Computed values

tetragonal KNbO3 / HSE / total magnetic moment per atom 0.00 μB/atom
rock-salt CaO (Fm-3m) / r2SCAN+rVV10 / volume 13.7 Å³ per atom; vs experiment: volume 13.95 Å³/atom (298 K, diffraction)
SrSc3Os2Ge (P4/nmm) / r²SCAN / formation energy -0.60 eV/atom
CsGaF3 (Fm-3m) / r2SCAN+rVV10 / formation energy -2.81 eV/atom
NdHfGeTaO8 (C2) / HSE (remark: 4f levels left out) / theoretical direct band gap 5.69 eV
PbCdO3·H2O (Amm2) / r²SCAN / volume 11.8 Å³ per atom
B9C2N9 (R3m) / r2SCAN+rVV10 / density ρ 3.51 g/cm³ / crystal binding energy relative to isolated atoms 6.97 eV/atom
Fe7AuB7 (Cmcm) / r²SCAN / formation energy -0.22 eV/atom
TiGaSb (P4/nmm) / r²SCAN (remark: the magnetic order is undecided) / maximum local moment m_max 0.22 μ_B / magnetization 0.00 T / abs(P(E_F)) 0.00 % / energy by which FM order is favored over the best competing order -1 meV per magnetic atom
Mg4CuZn4AlSi10P20 (I-4) / HSE / theoretical electronic band gap 1.63 eV
Fe4Pd5B (Cm) / r²SCAN / density ρ 9.56 g/cm³ / energy relative to competing phases 146 meV per atom / crystal binding energy relative to isolated atoms 4.57 eV/atom / total DOS at the Fermi energy 0.60 per eV per atom
Co4Ni5Pt9 (Cmmm) / r²SCAN / G 99 GPa / modulus of elasticity in tension 260 GPa
D022 NbPd3 (I4/mmm) / r2SCAN+rVV10 / theoretical electronic band gap 0.00 eV
gupeiite (Fe3Si) / r²SCAN / G 50 GPa / modulus of elasticity in tension 137 GPa; vs experiment: shear modulus 88 GPa (experimental value quoted from Rausch and Kayser), Young's modulus 203.07 GPa
Fe10CoZn (001) surface (P4/mmm), slab: large / RPBE / H adsorption energy (RPBE) -0.22 eV / N adsorption energy (RPBE) -1.06 eV / RPBE adsorption energy difference E_ads(H) − E_ads(N) 0.84 eV
LaBiHfO6 (P312) / r²SCAN / bulk elastic modulus 126 GPa
Sr5Bi2Te2 (R3) / HSE / theoretical electronic band gap 1.81 eV
AlNbO4 (P3_121), ISPIN = 1 / r²SCAN / volume 18.1 Å³ per atom
KMo3Te3 (P63/m) / r2SCAN+rVV10 / total magnetic moment per atom 0.00 μB/atom
SnGe4Si5 (I-4) / r²SCAN / formation energy 0.03 eV/atom
CuZn7Al7GeP8S8 (R3m) / r2SCANh / theoretical electronic band gap 1.46 eV
Ti2CN (Pmma) / r²SCAN / formation energy -1.50 eV/atom
Ba4Zn4Ge19 (R3) / r²SCAN / volume 23.2 Å³ per atom
K3AlO3 (11-1) surface (C2/m) / r²SCAN / surface energy 0.39 J/m2
Ga3Te2S (133) surface (Cm) / r2SCAN+rVV10 (remark: may be polar) / surface energy 0.48 J/m2
LaCo2B2 (I4/mmm) / r2SCAN+rVV10 / total magnetic moment per atom 0.00 μB/atom
RuTeS (Pbca) / r2SCAN+rVV10 / formation energy -0.51 eV/atom
La12Sn3TcO24 (R-3) / r²SCAN / volume 17.3 Å³ per atom
LaHfTaW2MoS10 (P21/m) / r2SCAN+rVV10 / formation energy -1.33 eV/atom
Sc8Ti7N14 (C2/m) / r²SCAN / volume 10.8 Å³ per atom
Sr2ZnTaO5F (112) surface (Pc) / r²SCAN / surface energy 1.06 J/m2
Cu4ZnAl (P4/nmm) / r²SCAN / density ρ 7.88 g/cm³ / energy relative to competing phases 5 meV per atom / crystal binding energy relative to isolated atoms 3.60 eV/atom / total DOS at the Fermi energy 0.24 per eV per atom